At the HSE06 hybrid DFT level, B₆CaH₂N₆ in No. 143 shows a calculated minimum direct band gap of 3.29 eV.
At the HSE06 hybrid DFT level, potassium silver bismuth chloride (K₂AgBiCl₆) in No. 146 shows a calculated minimum direct band gap of 4.09 eV.
At the HSE06 hybrid DFT level, TeO2 in P-421m shows a calculated minimum direct band gap of 4.90 eV and a calculated energy gap including spin-orbit interaction of 3.73 eV. Experimentally, TeO2 (P41212) has an optical gap of 3.5 eV. Experimentally, TeO2 (alpha-TeO2 (paratellurite), P41212) has a smallest direct gap of 3.79 eV (powder, diffuse reflectance spectroscopy).
At the r2SCAN meta-GGA level, LiNa₂SbSe₃ in No. 198 shows a calculated minimum direct band gap of 2.41 eV and a calculated energy gap including spin-orbit interaction of 2.28 eV.
According to HSE06 hybrid DFT, scandium fluoride in No. 221 has a calculated minimum direct band gap of 9.31 eV.
At the HSE06 hybrid DFT level, olivine-type CaGeMgO₄ shows a calculated minimum direct band gap of 5.59 eV.
At the HSE06 hybrid DFT level, LiSbSe₂ in No. 8 shows a calculated minimum direct band gap of 0.39 eV.
At the HSE06+D3 level, zabuyelite (lithium carbonate) shows a calculated minimum direct band gap of 7.39 eV, a ρ of 2.19 g cm⁻³ and an energy relative to competing phases of -233 meV per atom. As measured, Li2CO3 (C2/c) has an optical gap of 7.5 eV (roughly, between 7.1 and 7.6 eV by the onset's assumed shape, at 295 K, by reflection electron energy loss spectroscopy) and a density of 2.11 g/cm³ (monoclinic).
At the HSE06 hybrid DFT level, samarium oxybromide in No. 166 (remark: 4f levels left out) shows a calculated minimum direct band gap of 5.42 eV.
According to HSE06 hybrid DFT, magnesium protactinium nitride (Mg₂PaN₃) in No. 12 has a calculated minimum direct band gap of 3.30 eV.
According to r2SCAN meta-GGA, Bi₂F₃H₃O₃ in No. 174 has a calculated minimum direct band gap of 4.58 eV.
According to HSE06 hybrid DFT, potassium manganese antimonide (KMnSb) in No. 63 has a calculated minimum direct band gap of 1.60 eV.